[rSCAN] In3W [Fm-3m]: electronic DOS in a window of about ±0.4 eV centered on the Fermi energy = 0.992 states/eV per atom
[GGA-PBEsol] cubic lutetium dihydride, 2 GPa: unit-cell edge length a = 4.926 Å, mass density = 9.836 g/cm^3, mean nearest-neighbor separation = 2.133 Å, smallest first-neighbour distance of lutetium = 2.133 Å, d_max from Lu to its first coordination shell = 2.133 Å, change in cell volume = -1.934 % [lab value: LuH2 (cubic fluorite-type, Fm-3m) at ambient pressure: a = 5.033 Å (powder); LuH2 (fluorite, Fm-3m) at ambient pressure: density 9.22 g/cm³]
[PBE+SOC] Nb3Ag [Pm-3m], on the lattice of W3Ag: electronic DOS in a window of about ±0.2 eV centered on the Fermi energy = 1.138 states/eV per atom, average band velocity magnitude at E_F = 4.264 10⁵ m/s
[r²SCAN+D3(BJ)-ATM] LaAuGe [P6_3mc]: formation energy from the elements = -0.98 eV per atom
[PET-OMAD-S (machine-learned potential)] rock-salt rubidium bromide [Fm-3m]: bulk modulus B = 12 GPa [lab value: bulk modulus 13 GPa (rocksalt, 293 K)]
[revPBE+D3(BJ)] ZnSiN2 [R3m], -4.5% biaxial strain in the (0001) plane, other dimensions held: calculated minimum direct band gap = 1.284 eV
[WC] Pt2Al3 [P-3m1]: electronic DOS in a window of about ±0.2 eV centered on the Fermi energy = 0.174 states/eV per atom
[PET-OMAD-S (machine-learned potential)] Ti2VC3 [I4/mmm]: formation energy from the elements = -0.81 eV per atom
[PW91] LaIr2 [Fd-3m] (remark: doubtful): electronic DOS in a window of about ±0.2 eV centered on the Fermi energy = 0.511 states/eV per atom
[GGA-PBEsol] TaRuN [P4/nmm]: in-plane ρ_0 × λ (⊥ c) = 6.659 10⁻¹⁶ Ω m², ρλ along the c-axis = 25.00 10⁻¹⁶ Ω m², ν_VRH = 0.274, longitudinal wave velocity of the polycrystalline aggregate = 6.271 km/s, v_t (polycrystal) = 3.497 km/s, elastic-constant Debye temperature T_D = 509.6 K
[MACE-MPA-0 (machine-learned potential)] NbCu [P63/mmc]: lowest zone-center optical phonon frequency (negative if imaginary) = 96.99 cm-1
[PET-OMat-S (machine-learned potential)] TiMoC [P3m1] (remark: without LO-TO splitting): highest phonon wavenumber at q = 0 (without LO–TO splitting) = 680 cm-1
[SevenNet-l3i5 (machine-learned potential)] RbSe3Cl [R3m] (remark: doubtful: it relaxed to a cell whose proportions differ from the given one's by over 8%; without LO-TO splitting): highest phonon wavenumber at q = 0 (without LO–TO splitting) = 298 cm-1
[r2SCAN meta-GGA] CsCl-type MgPd, under biaxial strain of +1% in the (001) plane: mass density = 6.976 g/cm^3, mean nearest-neighbor separation = 2.725 Å, smallest first-neighbour distance of palladium = 2.725 Å, d_max from Pd to its first coordination shell = 2.725 Å, ε_zz (z normal to the (001) plane) = -3.068 %
[GGA-PBE] chalcopyrite-type LiPN2, +2% [100] uniaxial strain (remark: doubtful): harmonic mean of the directional hole effective masses = 1.185 m_e
[GGA-PBEsol] ordered In0.5Al0.5N [R3m], under biaxial strain of -1% in the (0001) plane: v_t (polycrystal) = 3.670 km/s, elastic-constant Debye temperature T_D = 524.2 K
[GGA-PBEsol] face-centered cubic hafnium: bulk modulus B = 109 GPa [lab value: Hf (P63/mmc): bulk modulus 109 GPa (300 K)]
[GGA-PBEsol] silver gallium telluride [I-42d]: mass density = 6.025 g/cm^3, mean nearest-neighbor separation = 2.663 Å, unit-cell edge length a = 6.270 Å, unit-cell edge length c = 12.14 Å, average distance from the Te site to its 4 nearest neighbors = 2.687 Å [lab value: density 6.05 g/cm³ (chalcopyrite, X-ray), a = 6.288, c = 11.949 Å (chalcopyrite)]
[WC] rock-salt tantalum carbide (remark: doubtful): electronic DOS in a window of about ±0.4 eV centered on the Fermi energy = 0.308 states/eV per atom
[GGA-PBEsol] RuOsSi2 [P4/mmm]: mass density = 11.52 g/cm^3, mean nearest-neighbor separation = 2.534 Å, mean interatomic distance between osmium and its 8 nearest neighbouring atoms = 2.534 Å, mean interatomic distance between ruthenium and its 8 nearest neighbouring atoms = 2.534 Å
[rev-vdW-DF2] C [R-3m], at 2 GPa: atomic volume = 8.6 Å3/atom [lab value: C (Fd-3m) at ambient pressure: volume 5.67 Å³/atom (diffraction)]
[r2SCAN meta-GGA] SrAl4 [I4/mmm], on the lattice of SrGa4: electronic DOS in a window of about ±0.2 eV centered on the Fermi energy = 0.242 states/eV per atom
[GGA-PBEsol] zinc-blende beryllium telluride, 4 GPa: arithmetic mean of the Voigt and Reuss shear moduli = 43.56 GPa, E_Hill = 109.7 GPa, elastic modulus C11 = 116.9 GPa, elastic modulus C12 = 55.22 GPa, elastic modulus C44 = 54.89 GPa [lab value: BeTe (F-43m): C11 89 GPa (film, Raman frequencies of folded acoustic phonons)]
[GGA-PBE] α-GeTe [R3m], -2.4% biaxial strain in the (0001) plane: atomic volume = 27.2 Å3/atom [lab value: unstrained GeTe (Fm-3m): volume 27.27 Å³/atom (diffraction)]